Calculations on cadmium germanium phosphide chalcopyrite (uniaxial strain ε = -1% along [001]) with r²SCAN yield a strain energy of 0.412 meV/atom and a longitudinal stress in uniaxial tension (+) or compression (−) of -0.580 GPa.
Calculations on MoNb4CN4 (space group P3m1) with MACE-MPA-0 (machine-learned potential) yield an E_form of -0.7 eV/atom.
With AM05, we obtain for Pb3HgTe4 (space group R3m) (lattice fixed to that of Cd3HgTe4) (remark: doubtful) an electronic density of states near the Fermi level (within about 0.2 eV) of 0.302 states/eV per atom.
Calculations on RbMgSbBr6 (space group P312) with PBEsol yield an E_form of -1.3 eV/atom.
With PET-MAD-S 1.6 (machine-learned potential), we obtain for TaVMoP3 (space group Cm) a lowest zone-centre optic mode frequency (negative when imaginary) of 141.6 cm⁻¹.
Calculations on Li2InGaSe4 (space group I-4) with MACE-MPA-0 (machine-learned potential) yield an E_form of -0.9 eV/atom.
With HSE06, we obtain for GaAl3As3Sb (space group Cm) ((100) biaxial strain, ε = -1.5%) a lowest zone-centre optic mode frequency (negative when imaginary) of 59.76 cm⁻¹.
With r2SCAN+D3(BJ), we obtain for MgZnSn2O6 (space group Imm2) a conduction-band effective mass of 0.31 m_0.
With PET-OMat-S+D3(BJ) (machine-learned potential), we obtain for Hg3Ga3Te2SeI3 (space group P31m) an E_form of -0.4 eV/atom.
With PBEsol, we obtain for MgPd2Al (space group P4/mmm) an electronic density of states near the Fermi level (within about 0.4 eV) of 0.365 states/eV per atom and a max. Γ phonon freq. (computed cell) of 311.6 cm⁻¹.
With PBEsol+SOC, we obtain for KPbIrH6 (space group P3m1) a conduction-band effective mass of 0.99 m_0.
With TASK, we obtain for MgCdHgSe3 (space group P-4m2) a calculated direct gap Eg,dir of 1.714 eV.
Calculations on ZrAlSe (space group P4/nmm) (lattice fixed to that of ZrGaSe) with r²SCAN yield a mean nearest-neighbor separation of 2.703 angstrom and an average of the 4 shortest interatomic distances from the Al site of 2.605 angstrom.
With HSE06, we obtain for B11 TiAg (space group P4/nmm) (+2.4% uniaxial strain along [110]) a lowest zone-centre optic mode frequency (negative when imaginary) of 84.54 cm⁻¹.
Calculations on Ca2CdTe3 (space group P-3m1) with PET-MAD-S 1.6 (machine-learned potential) (remark: without LO-TO splitting) yield a maximum zone-center phonon frequency (no LO-TO splitting) of 230 cm⁻¹.
Calculations on SrCu2Al (space group P63/mmc) with WC yield an E_form of -0.2 eV/atom.
Calculations on Ca2Zn2SiGe (space group C2/m) with HSEsol yield a calculated band gap Eg of 0.0 eV.
With r2SCAN+SOC, we obtain for LaHg3Al (space group I4mm) ((001) biaxial strain, ε = +0.5%) an electronic density of states near the Fermi level (within about 0.2 eV) of 0.405 states/eV per atom, a strain energy of 0.355 meV/atom and a mean in-plane stress σ∥ (positive = tensile) of 0.482 GPa.
With r2SCAN+SOC, we obtain for cubic double perovskite barium zinc tungstate an atomic volume of 13 Å^3/atom. Experiment gives Ba2ZnWO6 (Fm-3m) a volume of 13.37 Å³/atom (diffraction).
Calculations on Zn2Si (space group Fm-3m) with PBEsol yield a max. Γ phonon freq. (computed cell) of 307.6 cm⁻¹.
With HSE06, we obtain for Na2CaSnCl6 (space group R3) a lowest zone-centre optic mode frequency (negative when imaginary) of 73.24 cm⁻¹.
Calculations on MgCuZn (space group Imma) with HSE06 yield an atomic volume of 15 Å^3/atom.
Calculations on AlInSe4 (space group C2/m) with r2SCAN+rVV10 (remark: doubtful: the cell and its end members may not have kept one structure) yield an excess enthalpy over a mechanical mixture of C2/m InSe2 and C2/m AlSe2 of 20.81 meV/atom.
With PBEsol, we obtain for FeRhCu4 (space group Amm2) an E_form of 0.1 eV/atom.
With PBEsol, we obtain for MgHg2SSe2 (space group Cmc21) an aggregate shear-wave velocity VS of 1.509 km/s and a θD from elastic constants of 169.7 K.
Calculations on AgCuIn4 (space group P4/mmm) with r²SCAN yield a ρ of 7.787 g/cm^3, a mean nearest-neighbor separation of 2.759 angstrom, a lattice parameter a of 4.513 angstrom, a unit cell dimension c of 6.604 angstrom and an average of the 9 shortest interatomic distances from the In site of 3.007 angstrom.
Calculations on CrAg3Te4 (space group P-43m) with r²SCAN (remark: without LO-TO splitting) yield a maximum zone-center phonon frequency (no LO-TO splitting) of 228 cm⁻¹.
With PBEsol, we obtain for Mg6ZrS8 (space group Fm-3m) a static dielectric constant of 18.
Calculations on SnSiS2Te2 (space group P21) with rVV10 yield an E_form of -0.3 eV/atom.
With PBEsol, we obtain for MgHg2S3 (space group P3m1) (remark: doubtful: the gap is so narrow that the bands may be crossed or inverted) a calculated band gap Eg of 0.1 eV.
Calculations on In5P2As3 (space group I-4m2) with r²SCAN yield an aggregate shear-wave velocity VS of 2.441 km/s and a θD from elastic constants of 268.9 K.
With HSEsol, we obtain for Te3SeO8 (space group C2) (remark: without LO-TO splitting) a maximum zone-center phonon frequency (no LO-TO splitting) of 854 cm⁻¹.